{"formula": "Ag₄Se₂Te", "sg": "P1", "xc": "HSE", "remark": "doubtful", "computed E_gap [eV]": 0.67}
{"formula": "tetragonal bismuth oxybromide", "case": "-4.5% biaxial strain in the (001) plane, other dimensions held", "xc": "mTASK", "hole effective mass m_h* harmonically averaged over directions [m_e]": 0.970, "median optical transition energy [eV]": 7.543}
{"formula": "C2H4N2S2", "sg": "P21/c", "case": "at 1 GPa", "xc": "rVV10", "frequency of the lowest Γ-point optical mode (negative values denote imaginary frequencies) [cm-1]": 68.93}
{"formula": "O₄VW", "sg": "Pmc2₁", "xc": "r2SCAN+rVV10", "E_form [eV per atom]": -2.34}
{"formula": "hexagonal lithium peroxide", "case": "-1.5% uniaxial strain along [1-100]", "xc": "HSE", "strong-absorption onset (α = 10 μm⁻¹) [eV]": 7.014, "reflectance R at λ = 589 nm [%]": 5.582, "refractive index at a wavelength of 589 nm": 1.619, "optical constant k at λ = 589 nm": 0.000, "refractive index at a wavelength of 193 nm": 1.784, "optical constant k at λ = 193 nm": 0.103}
{"formula": "Cu3SbSe4", "sg": "I-42m", "case": "+2% uniaxial strain along [001], other dimensions held", "xc": "r²SCAN", "mean nearest-neighbor separation [Å]": 2.443, "min. Se–1NN distance [Å]": 2.416, "maximum distance from Se to its first-shell neighbors [Å]": 2.624}
{"formula": "AgLaO₄Ti", "sg": "P4/nmm", "case": "at 3 GPa", "xc": "r²SCAN", "hole effective mass m_h* harmonically averaged over directions [m_e]": 1.305}
{"formula": "B₂Ga₅N₈Sc", "sg": "P3m1", "xc": "r2SCANh", "computed E_gap [eV]": 3.09}
{"formula": "Ba₇Li₂O₄₀P₁₂Pb₂", "sg": "P1̄", "xc": "HSE", "cell volume per atom [Å³/atom]": 14.8, "measured": "volume = 14.33 Å³/atom (296 K, diffraction)"}
{"formula": "Cu2GeS3", "sg": "Imm2", "case": "+4.5% biaxial strain in the (100) plane", "xc": "r²SCAN", "computed E_gap [eV]": 0.00, "measured": "unstrained Cu2GeS3 (Cc): band gap = 1.59 eV (exciton photoluminescence)"}
{"formula": "InPt₂", "sg": "P6₃/mmc", "xc": "GGA-PBEsol", "cell volume per atom [Å³/atom]": 16.6}
{"formula": "AlIn₂O₆Ti", "sg": "R3", "xc": "WC", "computed E_gap [eV]": 0.00}
{"formula": "CaCl₆Sn", "sg": "R3̄", "xc": "HSE", "computed smallest direct gap [eV]": 4.341, "Voigt–Reuss–Hill shear modulus [GPa]": 11.94, "E_VRH [GPa]": 29.22, "elastic constant C11 [GPa]": 29.89, "elastic constant C12 [GPa]": 4.56, "elastic constant C13 [GPa]": 14.21}
{"formula": "NbMoWSSe5", "sg": "Cm", "case": "+3.6% biaxial strain in the (001) plane, other dimensions held", "xc": "r2SCAN+D3(BJ)", "N(E) within ~0.2 eV of E_F [states/eV per atom]": 0.290, "energy difference ΔE with respect to the unstrained lattice [meV per atom]": 34.36, "average in-plane stress (σ_xx + σ_yy)/2 (tensile > 0) [GPa]": 7.262}
{"formula": "C₃S₂Ti₆", "sg": "C2/m", "case": "+2% biaxial strain in the (100) plane, other dimensions held", "xc": "HSEsol", "computed E_gap [eV]": 0.00}
{"formula": "IrMnO₄", "sg": "P2/m", "case": "+2% biaxial strain in the (100) plane", "xc": "LDA", "magnetization M [μB per atom]": 0.39}
{"formula": "GeMnSn", "sg": "I4mm", "case": "spins up-down-up-down", "xc": "GGA-PBEsol", "magnetization M [μB per atom]": 0.00}
{"formula": "K₂Li₂SeTe", "sg": "P4mm", "xc": "HSE", "E_form [eV per atom]": -1.26}
{"formula": "Mg2TaN3", "sg": "C2/c", "xc": "mBEEF", "cell volume per atom [Å³/atom]": 12.1}
{"formula": "molybdenum ditelluride", "case": "two-dimensional structure", "xc": "r²SCAN", "computed E_gap [eV]": 0.00}
{"formula": "Cr₃Re₂W₆", "sg": "C2/m", "xc": "r²SCAN", "cell volume per atom [Å³/atom]": 14.6}
{"formula": "As₂CsMg₄Sb", "sg": "P4/mmm", "xc": "HSE", "computed smallest direct gap [eV]": 1.601, "hole effective mass m_h* harmonically averaged over directions [m_e]": 1.145}
{"formula": "Ga₂In", "sg": "I4/mmm", "case": "+3% uniaxial strain along [100], other dimensions held", "xc": "MS-B86bl", "computed E_gap [eV]": 0.00}
{"formula": "MoRe₄Ta₂", "sg": "C2/m", "xc": "r2SCAN+SOC", "N(E) within ~0.2 eV of E_F [states/eV per atom]": 0.667}
{"formula": "Ag2MoBr6", "sg": "R-3", "xc": "rev-vdW-DF2", "cell volume per atom [Å³/atom]": 26.9}
{"formula": "Cl₅K₂Ni", "sg": "I4mm", "xc": "MACE-MPA-0 (machine-learned potential)", "elastic constant C44 [GPa]": 9.33, "ν_H": 0.295, "longitudinal sound velocity v_l (polycrystalline) [km/s]": 3.570, "shear sound speed (polycrystalline) [km/s]": 1.926, "elastic-constant Debye temperature T_D [K]": 208.9}
{"formula": "CIn₄O₄", "sg": "Cmc2₁", "xc": "r²SCAN", "E_form [eV per atom]": -1.10}
{"formula": "Ag₄Au₃", "sg": "Immm", "case": "+2.25% uniaxial strain along [100], other dimensions held", "xc": "EAM (force field)", "energy difference ΔE with respect to the unstrained lattice [meV per atom]": 4.774, "axial stress under uniaxial loading (tensile positive) [GPa]": 3.801}
{"formula": "CaGd₂Zn₆", "sg": "P6/mmm", "xc": "MACE-MPA-0 (machine-learned potential)", "remark": "without LO-TO splitting", "top zone-centre optical mode [cm-1]": 161}
{"formula": "AlAs₂In₃N₂", "sg": "P3m1", "xc": "GGA-PBEsol", "E_form [eV per atom]": 0.05}
{"formula": "TiNb4Mo", "sg": "F-43m", "xc": "TPSS", "cell volume per atom [Å³/atom]": 18.1}
{"formula": "BeOsSi", "sg": "I4mm", "xc": "HSE", "m_e* [m_e]": 0.51}